Ba1 In1 Li1 Sb2 [I4̄m2] by HSEsol -> mean atomic volume 29.0 Å³ per atom
N3 Re1 Sr1 [R3m] by r2SCAN -> mean atomic volume 13.0 Å³ per atom
H1 Hf1 N1 O1 [Pnma] by r²SCAN+D4 -> mean atomic volume 9.3 Å³ per atom
Ca3C2O5(SO4)2 [P2] by r2SCAN -> mean atomic volume 13.4 Å³ per atom
ordered LiI₀.₅Br₀.₅ [I4̄2d] by r²SCAN+rVV10 -> mean atomic volume 28.2 Å³ per atom
EuNbO4 [I41/a] by r2SCAN -> mean atomic volume 12.9 Å³ per atom
ordered Mg₀.₇₅Cd₀.₂₅S [Pmn2₁] by HSEsol -> mean atomic volume 22.9 Å³ per atom
B12 Zr1 [Fm3̄m] by r2SCAN -> mean atomic volume 7.8 Å³ per atom; vs observed: volume 7.82 Å³/atom (293 K, diffraction)
Al1 Pt1 Y1 [Pnma] by r2SCAN -> mean atomic volume 19.6 Å³ per atom
Eu1 H2 O2 [P3̄m1] by r²SCAN+rVV10 -> mean atomic volume 12.2 Å³ per atom
ordered Cs₀.₅Li₀.₅Pb [Fd3̄m] by PBE -> mean atomic volume 40.8 Å³ per atom
Bi3 Cu3 O8 Tl4 [P1] by r²SCAN+rVV10 -> mean atomic volume 18.6 Å³ per atom
C2 W1 Zr1 [Pnma] by r2SCAN -> mean atomic volume 11.8 Å³ per atom
Ag1 B2 Cu1 S4 [I4̄] by r²SCANh -> mean atomic volume 15.1 Å³ per atom
Li5 Mn1 N4 [P4̄2m] by r2SCAN -> mean atomic volume 10.5 Å³ per atom
Cs2 F1 Lu1 O2 [Cmcm] by HSEsol -> mean atomic volume 21.9 Å³ per atom
FrCuNpTe3 [Cmcm] by r²SCAN+rVV10 -> mean atomic volume 35.4 Å³ per atom
F6 H1 Lu2 Na1 [P1] by HSE06 -> mean atomic volume 12.1 Å³ per atom
C1 O3 V1 [R3̄c] by PBE -> mean atomic volume 9.9 Å³ per atom
N1 Te1 U1 [P4/nmm] by PBE -> mean atomic volume 21.2 Å³ per atom; vs observed: volume 19.60 Å³/atom (diffraction)
CH₃OSCl [P2₁/c] by r²SCAN+D4 -> mean atomic volume 13.4 Å³ per atom
Co2 Zn1 [Fd3̄m] by PBE -> mean atomic volume 12.5 Å³ per atom
Br2 Cs1 Ge1 I1 [P4/mmm] by r²SCAN+rVV10 -> mean atomic volume 35.6 Å³ per atom
YMnPt [P63/mmc] by r2SCAN -> mean atomic volume 20.5 Å³ per atom